According to SevenNet-l3i5 (machine-learned potential), YPdSb2 in P4/nmm has a compression modulus of 72 GPa.
According to r2SCAN, monoclinic ZrHfSr$_{2}$P$_{4}$ in P2/m (46% unlike-species pairs, P2/m ordering) has a volume per atom of 22.9 A^3/atom.
In the lab, S (Fddd) shows a volume of 25.76 Å³/atom (298 K, diffraction). At the HSE06+D3(BJ) level, tetragonal sulphur (S) in I4/mmm shows a volume per atom of 21.1 A^3/atom.
At the HSE06 level, orthorhombic HgZn$_{3}$Se$_{2}$Te$_{2}$ in Amm2 (at the lattice parameters of Cd$_{3}$HgSe$_{2}$Te$_{2}$) shows a calculated minimum direct energy gap of 0.765 eV and a median energy of optical excitations of 4.456 eV.
At the r2SCAN level, orthorhombic IrTi$_{2}$WO$_{8}$ in Cmm2 (uniaxially strained by -1.5% along [001]) shows a longest Ti bond length in the first coordination shell of 2.054 Å and a strain averaged over the two transverse directions of 0.497 %.
According to rev-vdW-DF2, rhombohedral In$_{2}$SnSe$_{4}$ in R$\bar{3}$m (20% unlike-species pairs, R$\bar{3}$m ordering) has a volume per atom of 26.0 A^3/atom.
At the LAK level, tetragonal MoPbF$_{6}$ in I4/m shows a magnetization M of 0.25 μB per atom.
At the SevenNet-0 (machine-learned potential) level, tetragonal Al$_{3}$Cu$_{2}$Pt in P4/mmm shows a volume per atom of 13.9 A^3/atom.